Q: What does rev-vdW-DF2 give for HgMnF6 (space group C2/m)?
A: The magnetization M is 0.38 μB/atom.

Q: What does GGA-PBEsol give for Ti3Cu4 (space group I4/mmm, no. 139)?
A: The magnetization M is 0.05 μB/atom.

Task: estimate the r²SCAN result for CoNi4Al5 (space group P3m1).
Answer: magnetization M 0.21 μB/atom

Task: estimate the r²SCAN-L result for CoNi (space group Pmma, no. 51) (pressure: 20 GPa).
Answer: magnetization M 1.19 μB/atom
In the lab, CoNi (alloy, Fm-3m) at ambient pressure shows a saturation moment per atom of 1.235 μB (magnetic induction).

Q: What does r²SCAN give for MnIrZn4 (space group C2/m, no. 12) (+1% uniaxial deformation along [100])?
A: The magnetization M is 0.00 μB/atom.

Q: What does HSE06 give for Cu2SnO4 (space group C2/m, no. 12)?
A: The magnetization M is 0.29 μB/atom.

Q: What does WC give for Ti2FePtCo2Al2 (space group P-4m2, no. 115)?
A: The magnetization M is 0.12 μB/atom.

Task: estimate the GGA-PBEsol result for UIr2Ge2 (space group I4/mmm, no. 139) (remark: not the ground state).
Answer: magnetization M 0.44 μB/atom

Task: estimate the r²SCAN result for CrNi7 (space group Fm-3m, no. 225).
Answer: magnetization M 0.85 μB/atom

Q: What does GGA-PBEsol give for NiPt3 (space group Pm-3m, no. 221) (in the unit cell of NiCd3) (remark: doubtful)?
A: The magnetization M is 0.41 μB/atom.

Task: estimate the r²SCAN result for Mn2IrCo2PdGa2 (space group P-4m2, no. 115).
Answer: magnetization M 1.19 μB/atom

Task: estimate the GGA-PBEsol result for TiFe3 (space group Pm-3m, no. 221).
Answer: magnetization M 0.95 μB/atom